Compound, Symmetry, System, Theory, Remark, Result, experiment
PtCo₃, Imm2, -, GGA-PBEsol, -, V/N 11.7 Å^3/atom, -
CuZnO₂, Pmmn, -, r²SCAN, -, calculated E_g 0.00 eV, -
YPdSb2, P4/nmm, -, PBEsol+D3(BJ), -, calculated E_g 0.00 eV, -
Ni6Cu5Al, Immm, -, PET-OMat-S (machine-learned potential), -, incompressibility 174 GPa, -
tetragonal CrB, -, under 5 GPa, r²SCAN, -, relative volume variation -1.468 %, -
WNi₂Si₂, I4/mmm, -, SevenNet-0 (machine-learned potential), -, E_f -0.22 eV atom⁻¹, -
MgGa₂SiO₆, R3, -, r²SCAN, -, E_f -2.53 eV atom⁻¹, -
Mg₄CdS₄Te, I4/m, -, SevenNet-l3i5 (machine-learned potential), -, second-order elastic constant C44 35.40 GPa; Hill-averaged Poisson ratio 0.278; longitudinal sound velocity v_l (polycrystalline) 5.506 km s⁻¹; transverse acoustic velocity v_T in polycrystalline form 3.054 km s⁻¹; Debye temperature from elastic constants 371.3 K, -
α-Fe, -, "(110) plane strained biaxially by +3%, remaining dimensions unchanged", r²SCAN, -, mean density of states in a window of roughly ±0.2 eV centred on E_F 0.691 states/eV per atom; average electron speed at the Fermi level 4.954 10⁵ m/s; spin polarization near the Fermi level -66.67 %; maximum atom-resolved spin moment 2.878 μB, "unstrained Fe (Im-3m): ordered moment 2.2 μB (for Fe, polarized neutron diffraction)"
C₄H₅NO₄Se, P1̄, -, rVV10, -, incompressibility 13 GPa, -
PdInF₆, C2/m, -, rev-vdW-DF2, "doubtful: the average over energy may be far from the value at the Fermi level itself, and can even change the other way", mean density of states in a window of roughly ±0.2 eV centred on E_F 0.635 states/eV per atom, -
Cu4AgAl5, P4/mmm, "+2.4% uniaxial strain along [110], other dimensions held", HSE, -, calculated E_g 0.00 eV, -
tetragonal Mo₂B, -, "(001) biaxial strain, ε = -0.5%", PET-OMat-S (machine-learned potential), -, V/N 12.2 Å^3/atom, unstrained Mo2B (I4/mcm): volume 12.15 Å³/atom (diffraction)
B3AlP4, Amm2, -, PET-OMat-S (machine-learned potential), -, incompressibility 123 GPa, -
Mn2P2O7, C2/m, on the lattice of Co2P2O7, GGA-PBEsol, -, maximum atom-resolved spin moment 4.477 μB, -
Rb₃ClBr₂, P3̄m1, same cell size and shape as Cs₃ClBr₂, GGA-PBEsol, -, G_H 5.04 GPa; isotropic Young's modulus in the Voigt–Reuss–Hill (VRH) scheme 11.85 GPa; second-order elastic constant C11 12.69 GPa; second-order elastic constant C12 2.84 GPa; second-order elastic constant C13 2.72 GPa, -
Ag₂CuSiSe₄, I4̄2m, -, SevenNet-0 (machine-learned potential), without LO-TO splitting, highest phonon wavenumber at q = 0 (without LO–TO splitting) 342 cm^-1, -
Hf₄TaN₄, I4/m, -, GGA-PBEsol, -, lowest ω_opt(Γ) (< 0 if imaginary) 129.4 cm^-1, -
C12H12Cl12, P-1, -, HSE, -, calculated E_g (direct) 5.973 eV; hole effective mass (harmonic mean over directions) 3.097 mₑ, -
LiLuNiSn, F4̄3m, -, GGA-PBEsol, -, hole effective mass (harmonic mean over directions) 0.284 mₑ; G_H 67.32 GPa; isotropic Young's modulus in the Voigt–Reuss–Hill (VRH) scheme 163.5 GPa; second-order elastic constant C11 167.2 GPa; second-order elastic constant C12 59.62 GPa, -
Cs₂Rb₂HgSb₂, R3̄m, -, DFT-LDA, -, second-order elastic constant C13 9.78 GPa; second-order elastic constant C33 42.39 GPa; second-order elastic constant C44 2.45 GPa; Hill-averaged Poisson ratio 0.355; longitudinal sound velocity v_l (polycrystalline) 2.273 km s⁻¹; transverse acoustic velocity v_T in polycrystalline form 1.078 km s⁻¹, -
Hf₂MnS₄, C2/m, -, SevenNet-l3i5 (machine-learned potential), -, E_f -1.33 eV atom⁻¹, -
SrNi₂Ge₂, I4/mmm, -, PBEsol+DMFT, -, maximum dynamically screened moment of a d shell in the paramagnetic state 0.072 μB; largest instantaneous d-shell magnetic moment 0.980 μB; QP mass enhancement 1.216, -
MgTiO₃, I4/m, -, rigid-ion Morse (force field), -, second-order elastic constant C44 33.43 GPa; Hill-averaged Poisson ratio 0.301; longitudinal sound velocity v_l (polycrystalline) 6.744 km s⁻¹; transverse acoustic velocity v_T in polycrystalline form 3.599 km s⁻¹; Debye temperature from elastic constants 487.9 K, "MgTiO3 (R-3): Debye temperature 687 K (from elastic constants, from the density and sound velocities measured by Liebermann); MgTiO3 (ilmenite structure, R-3): longitudinal speed of sound 8.38 km/s (polycrystal), transverse speed of sound 4.49 km/s (polycrystal)"